First-principles data

hafnium gallium nitride Hf2GaN (R-3m), -1% strain applied along the [11-20] axis | DFT (r2SCAN) | volume 15.2 Å³/atom
C14H16Ag2N6O8 (P-1), under 4 GPa | PET-OMAD-S+D3(BJ) (machine-learned potential) | lowest optical phonon at the zone centre (negative if imaginary) 52.47 cm⁻¹
Ca2Sr2SiGe (Imma) | DFT-PBEsol | calculated smallest direct gap 0.432 eV
LaRu2Ge (Cmcm) | DFT-PBEsol | volume 19.3 Å³/atom
BiGd4SbN4 (P4/mmm) | DFT-PBEsol | net moment 2.47 μB/atom
palladium platinum silicide PdPtSi2 (P4mm), -1% strain applied along the [100] axis | DFT (r2SCAN) | volume 14.3 Å³/atom
calcium iridium iron germanide CaIrFeGe2 (I-4m2) | DFT (r2SCAN) (remark: doubtful) | energy of formation -0.49 eV/atom
B13P2 (R-3m) | DFT (LDA) | density of states within about 0.4 eV of the Fermi level 0.204 states/eV per atom
Cu3AsS4 (P-43m), +3% uniaxial strain along [001] | MACE-MPA-0 (machine-learned potential) | volume 18.8 Å³/atom; vs expt.: unstrained Cu3AsS4 (Pmn21): volume = 18.46 Å³/atom (diffraction)
ZrP2O6F2 (P-3m1) | HSE06+D3(BJ) (remark: doubtful) | hole mass (harmonic mean over directions) 2.113 m_e
YInPb2O7 (Imma) | DFT-PBEsol | shear modulus (Hill average) 59.03 GPa | Young's modulus (Hill average) 156.5 GPa | Poisson's ratio (Hill average) 0.325 | longitudinal speed of sound in a polycrystal 5.277 km/s | transverse speed of sound in a polycrystal 2.685 km/s
TiScNO2 (Imma) | hybrid DFT (HSE06) | energy of formation -2.67 eV/atom
α-ThSi2-type LaSi2 | DFT (r2SCAN) | volume 21.9 Å³/atom
SbAl3N4 (Cm) | DFT (r2SCAN) | mean distance from the Al site to its first shell of neighbours 1.844 Å
CrCa2O3I (P4/nmm) | MGGAC | net moment 0.43 μB/atom
In2Ge2O7 (C2/m), under 9 GPa | evGW0@r2SCAN | calculated smallest direct gap 4.826 eV; vs expt.: In2Ge2O7 (C2/m) at ambient pressure: band gap = 4.43 eV